Relaxed structures from a DFT study of Si (Fd-3m) with Be on 1.56% of the Si sites (7.7×10²⁰ cm⁻³); periodic array of neutral dopants, at the undoped r2SCAN lattice

They can include metastable forms, forms that only their symmetry keeps from distorting, and reference structures, such as a clean host or a free molecule. Many lattices were held, and may come from another functional.

A doped cell (1 Be and 63 Si atoms), relaxed in r2SCAN on the undoped crystal's lattice:
64
Lattice="10.8887 0 0 0 10.8887 0 0 0 10.8887" pbc="T T T"
Si 0.703 0.701 0.658
Si 6.105 0.666 0.657
Si 3.386 3.384 0.657
Si 8.849 3.401 0.674
Si 0.687 6.127 0.674
Si 6.122 6.128 0.674
Si 3.422 8.871 0.657
Si 8.848 8.854 0.674
Si 4.762 2.041 2.028
Si 10.214 2.041 2.036
Si 2.047 4.762 2.036
Si 7.485 4.764 2.037
Si 4.762 7.493 2.035
Si 10.212 7.491 2.038
Si 2.046 10.214 2.028
Si 7.483 10.214 2.035
Si 3.404 0.683 3.401
Si 8.849 0.683 3.401
Si 0.687 3.401 3.401
Si 6.122 3.401 3.401
Si 3.405 6.127 3.401
Si 8.849 6.127 3.401
Si 0.687 8.854 3.401
Si 6.122 8.854 3.401
Si 2.047 2.041 4.774
Si 7.484 2.041 4.766
Si 4.762 4.762 4.766
Si 10.212 4.764 4.765
Si 2.047 7.493 4.767
Si 7.485 7.491 4.764
Si 4.762 10.214 4.774
Si 10.214 10.214 4.767
Si 0.704 0.665 6.145
Si 6.106 0.702 6.144
Si 3.423 3.384 6.144
Si 8.849 3.401 6.128
Si 0.687 6.128 6.128
Si 6.122 6.127 6.128
Si 3.387 8.871 6.145
Si 8.849 8.854 6.128
Si 4.7 1.978 7.549
Si 10.221 2.041 7.488
Si 2.047 4.754 7.488
Si 7.483 4.762 7.488
Si 4.762 7.5 7.487
Si 10.214 7.493 7.488
Si 7.476 10.214 7.487
Si 2.11 10.276 7.551
Be 3.405 0.685 8.845
Si 8.849 0.683 8.845
Si 6.106 3.384 8.827
Si 3.404 6.127 8.845
Si 8.849 6.127 8.845
Si 0.703 8.871 8.828
Si 0.704 3.384 8.864
Si 6.105 8.871 8.863
Si 2.109 1.977 10.141
Si 4.698 10.277 10.14
Si 7.476 2.041 10.203
Si 4.762 4.754 10.203
Si 10.214 4.762 10.203
Si 2.046 7.5 10.203
Si 7.483 7.493 10.203
Si 10.221 10.214 10.203
